Computed values

Within r2SCAN meta-GGA, the cadmium strontium calcium oxide CdSrCa3O5 [#8] is found to have an atomic volume of 14 Å3/atom.

SmNi2Sb2 [P4/nmm] was studied in DFT (PBEsol) (remark: not the ground state), where its atomic volume equals 19 Å3/atom.

Within DFT (PBEsol), the Y-Pt-Pd compound YPt2Pd3 [#166] is found to have an atomic volume of 16 Å3/atom.

CaCdZn2 [P21/m] was studied in MACE-MPA-0 (machine-learned potential), where its atomic volume equals 21 Å3/atom.

Within r2SCAN meta-GGA, the tantalum niobium telluride Ta4NbTe4 [#87] (remark: doubtful: it relaxed to a cell whose proportions differ from the given one's by over 8%) is found to have an atomic volume of 24 Å3/atom.

SrPtGa3 [I4mm] was studied in DFT (PBEsol), where its atomic volume equals 20 Å3/atom.

Zn3BeTe2S2 [#35] was studied in DFT-LDA, where its atomic volume equals 21 Å3/atom.

the titanium aluminum platinum phosphide TiAlPt10P2 [#139] was studied in r2SCAN meta-GGA, where its atomic volume equals 15 Å3/atom.

Within DFT (PBEsol), the cobalt platinum selenide CoPt3Se6 [#148] is found to have an atomic volume of 19 Å3/atom.

Cr6PdRh [Pm-3] was studied in PET-OMat-S (machine-learned potential), where its atomic volume equals 12 Å3/atom.

Zn3Mg2S4Se [#44] was studied in r2SCAN meta-GGA, where its atomic volume equals 21 Å3/atom.

In the lab, Mo3Pt (Pm-3n) shows a volume of 15.50 Å³/atom (diffraction). Within r2SCAN meta-GGA, A15 Mo3Pt [Pm-3n] is found to have an atomic volume of 16 Å3/atom.

the Hf-Pd-In compound Hf3Pd2In3 [#189] was studied in r2SCAN meta-GGA, where its atomic volume equals 20 Å3/atom.

AsSCl [#156] was studied in HSE06+D3(BJ), where its atomic volume equals 22 Å3/atom.

the vanadium tin selenide VSn4Se10 [#12] was studied in r²SCAN+D3(BJ), where its atomic volume equals 25 Å3/atom.

Within r2SCAN meta-GGA, Pb6Cd2TeSSe6 [I4mm] is found to have an atomic volume of 28 Å3/atom.

Within r²SCAN+SOC, Sc3RuGa2Al2Zn [Amm2] is found to have an atomic volume of 17 Å3/atom.

Pt2Pd2SiGe [#74] was studied in DFT (PBEsol), where its atomic volume equals 15 Å3/atom.

Experiment gives YbSn3 (Pm-3m) a volume of 28.72 Å³/atom (diffraction). Within r2SCAN meta-GGA, the Yb-Sn compound YbSn3 [#221] is found to have an atomic volume of 26 Å3/atom.

Within mBEEF, the barium magnesium indium germanide Ba3Mg3In2Ge [#189] is found to have an atomic volume of 33 Å3/atom.

LaUAs2 [P4/mmm] was studied in MS-PBEl, where its atomic volume equals 27 Å3/atom.

NaMg2AlSeS3 [Cm] was studied in SCAN+rVV10, where its atomic volume equals 23 Å3/atom.

Pt3Si [Pnma] was studied in r2SCAN meta-GGA, where its atomic volume equals 15 Å3/atom.

Within DFT (PBEsol), the scandium zirconium oxide Sc2ZrO [#194] is found to have an atomic volume of 17 Å3/atom.